| Crystal | Symmetry | Case | Functional | Remark | Result | experiment |
|---|---|---|---|---|---|---|
| Co2FeIn | P4/mmm | - | DFT (PBE) | - | calculated energy band gap 0.00 eV | - |
| 2H-BaMnO3 | P63/mmc | -2% biaxial strain in the (10-10) plane | DFT (PBEsol) | not the ground state | volume per atom 13.1 Å³ per atom | unstrained BaMnO3 (P63/mmc): volume 13.54 Å³/atom (diffraction) |
| Fe7CoNi6 | P4/mmm | +2.4% uniaxial strain along [001] | MEAM (force field) | - | E_strain 4.563 meV per atom; uniaxial tensile stress (negative in compression) 5.367 GPa | - |
| ScGe2SbTe5 | P3m1 | -1.2% biaxial strain in the (0001) plane | GW (G0W0@PBE) | - | calculated smallest direct gap 0.573 eV | - |